{"compound": "ordered Ge0.125Si0.875", "space_group": "#160", "system": "+1.6% equibiaxial strain in (0001)", "method": "PBEsol", "effective mass of electrons [m₀]": 0.27}
{"compound": "SnTi2PbO6", "space_group": "#225", "method": "PBEsol", "incompressibility [GPa]": 191}
{"compound": "WNbHfC3", "space_group": "#156", "method": "MACE-MPA-0 (machine-learned potential)", "ΔH_f [eV/atom]": -0.51}
{"compound": "ordered W0.5Mo0.5N", "space_group": "#164", "method": "PBEsol", "density of states within about 0.2 eV of the Fermi energy [states/eV per atom]": 0.430, "Fermi-surface average of v_F [10⁵ m/s]": 7.470}
{"compound": "BiSbSe2Te", "system": "isolated sheet, biaxial in-plane strain ε = +1.5%", "method": "LDA", "remark": "without LO-TO splitting", "highest-frequency Γ mode without LO–TO splitting [cm^-1]": 185}
{"compound": "CuS", "space_group": "F-43m", "method": "PBEsol", "density of states within about 0.2 eV of the Fermi energy [states/eV per atom]": 0.790, "Fermi-surface average of v_F [10⁵ m/s]": 5.079}
{"compound": "ordered ZnS0.625Se0.375", "space_group": "#156", "system": "-2% uniaxial deformation along [1-100]", "method": "r²SCAN", "V/N [Å³ per atom]": 20.5}
{"compound": "ordered Cd0.5Zn0.5Te", "space_group": "#115", "method": "r²SCAN", "remark": "without LO-TO splitting", "highest-frequency Γ mode without LO–TO splitting [cm^-1]": 169}
{"compound": "PtCs2Ge2", "space_group": "#164", "method": "PET-OMAD-S (machine-learned potential)", "lowest zone-center optical phonon frequency (negative if imaginary) [cm^-1]": -25.39}
{"compound": "Ni2CoCu3P3", "space_group": "#38", "system": "-1% equibiaxial strain in (010)", "method": "PBE", "DOS at the Fermi level [states/eV per atom]": 0.523, "strain energy [meV per atom]": 1.852}
{"compound": "ordered Mg0.75Zn0.25S0.5Se0.5", "space_group": "#139", "method": "PET-OMAD-S (machine-learned potential)", "ΔH_f [eV/atom]": -1.13}
{"compound": "ordered MoSe1.2Te0.8", "space_group": "#156", "system": "lattice parameters set to Hf5Se6Te4 values", "method": "rev-vdW-DF2", "calculated band-gap energy [eV]": 0.00}
{"compound": "ordered Hf0.5Zr0.5N", "space_group": "#123", "system": "+1.6% equibiaxial strain in (001)", "method": "PBE", "lowest zone-center optical phonon frequency (negative if imaginary) [cm^-1]": 166.6}
{"compound": "KCuO", "space_group": "P63/mmc", "method": "PBEsol", "V/N [Å³ per atom]": 15.3, "measured": "KCuO (I-4m2): volume 19.82 Å³/atom (diffraction)"}
{"compound": "ZrAlFe4", "space_group": "Pmma", "system": "spins alternating (110) planes", "method": "PBEsol", "V/N [Å³ per atom]": 12.5}
{"compound": "NiMgB3O7", "space_group": "#67", "method": "r²SCAN", "largest atomic spin magnetic moment [μ_B]": 0.970}
{"compound": "BaPaO3", "space_group": "Pm-3m", "method": "PBEsol", "remark": "doubtful", "largest atomic spin magnetic moment [μ_B]": 0.574}
{"compound": "Pd2LaSi", "space_group": "#166", "method": "PET-OMat-S (machine-learned potential)", "remark": "without LO-TO splitting", "highest-frequency Γ mode without LO–TO splitting [cm^-1]": 276}
{"compound": "ordered SnGe0.5Si1.5N4", "space_group": "#6", "system": "-1% equibiaxial strain in (010)", "method": "LDA", "effective mass of electrons [m₀]": 0.35}
{"compound": "MnCa6N5", "space_group": "#193", "system": "magnetic ordering: ferromagnetic", "method": "HSE06", "total magnetic moment per atom [μ_B/atom]": 0.17}
{"compound": "CuRuCo", "space_group": "#107", "method": "MACE-MPA-0 (machine-learned potential)", "lowest zone-center optical phonon frequency (negative if imaginary) [cm^-1]": 131.3}
{"compound": "HfCo2Si", "space_group": "P4/mmm", "method": "rev-vdW-DF2", "density of states within about 0.2 eV of the Fermi energy [states/eV per atom]": 0.681}
{"compound": "Co2Pd", "space_group": "#164", "method": "EAM (force field)", "V/N [Å³ per atom]": 12.6}
{"compound": "Al2O2Te", "space_group": "#139", "method": "PBE", "density of states within about 0.2 eV of the Fermi energy [states/eV per atom]": 0.336}